| Formula | Symmetry | Case | Theory | Remark | Result | experiment |
|---|---|---|---|---|---|---|
| MgBeSi2P4 | I-4 | - | r²SCAN | - | lattice constant a 5.365 Å; lattice constant c 10.41 Å; density 2.366 g/cm³; mean distance to the nearest neighbour 2.268 Å | - |
| FeSi4O4 | Cmmm | - | PBEsol+DMFT | - | theoretical band gap 0.00 eV | - |
| Ba6NiZn | P-31c | - | PET-OMat-S (machine-learned potential) | - | formation energy -0.02 eV/atom | - |
| C12H10Cl2HgN2O4 | P-1 | - | rVV10 | - | volume 11.1 Å³/atom | volume 11.63 Å³/atom (298 K, diffraction) |
| MgHCl | P63/mmc | +2.25% biaxial strain in the (11-20) plane | GW (G0W0 from PBE) | - | theoretical band gap 5.42 eV | - |
| In2PAs | P3m1 | - | PET-MAD-S 1.6 (machine-learned potential) | - | energy relative to the P-3m1 order with 12% unlike pairs 0.603 meV/atom | - |
| MnCo2Ge | Fm-3m | +2% biaxial strain parallel to (111), zero out-of-plane strain | r²SCAN | - | density of states within about 0.2 eV of the Fermi level 0.357 states/eV per atom; mean Fermi velocity 5.076 10⁵ m/s; spin polarisation near the Fermi level 64.57 %; largest spin moment on one atom 3.321 μB; energy relative to the unstrained cell 13.52 meV/atom; mean in-plane stress, positive in tension 9.137 GPa | unstrained MnCo2Ge (Fm-3m): ordered moment 3.25 μB (for Mn, XMCD) |
| InMn2Rh3 | P4/mmm | - | vdW-DF2 | doubtful: it includes the strain energy of another functional's geometry | formation energy -0.20 eV/atom | - |